PBE gives Ti4Ta2AlCrC4 (space group P-3m1) (2 + 2 superlattice) a DOS within ~0.4 eV of E_F of 0.426 states/eV per atom, a spin polarization near the Fermi level of 6.86 % and a largest local spin magnetic moment μ_spin of 2.619 Bohr magnetons.
PBEsol predicts that SSe₂Zn₃ (space group #119) has a cell volume per atom of 21.3 Å^3/atom.
PBEsol gives C₂SiTa (space group #122) a cell volume per atom of 12.0 Å^3/atom.
PBE+rVV10L+U predicts that FeGaO₆Sb₂ (space group #146) (remark: not the ground state) has a largest local spin magnetic moment μ_spin of 4.259 Bohr magnetons.
r2SCAN+D3(BJ) predicts that a free-standing 2D crystal of BiS₃Sb (bilayer, parallel stacking, S over S) (remark: doubtful) has an ionization potential (IP) of 6.24 eV.
PBEsol gives cobalt nickel silicide (CoNiSi₄) (space group #123) a DOS within ~0.4 eV of E_F of 0.194 states/eV per atom.
PBE predicts that 2H-silver has a cell volume per atom of 17.8 Å^3/atom. Measurements on Ag (P63/mmc) find a volume of 17.81 Å³/atom (diffraction).
PET-OMAD-S (machine-learned potential) predicts that Ti4AlGaC2 (space group P-6m2) (1 + 1 superlattice) has a cell volume per atom of 13.5 Å^3/atom.
PBEsol predicts that lithium copper antimonide (LiCuSb) (space group #186) has a formation energy per atom of -0.28 eV atom⁻¹.
LDA gives Ge₂SSeSn₂Te₂ (space group #6) (2:2 superlattice) an effective mass of electrons of 0.35 m0.
r2SCAN+rVV10 predicts that a free-standing 2D crystal of MoS₂ (molybdenum disulfide) (two monolayers stacked with a 180° twist, sulfur above sulfur) has a CBM depth below vacuum of 4.23 eV.
PET-OMAD-S (machine-learned potential) predicts that ordered AlSb₀.₅As₀.₅ (space group #115) (3:3 superlattice) has a cell volume per atom of 25.9 Å^3/atom.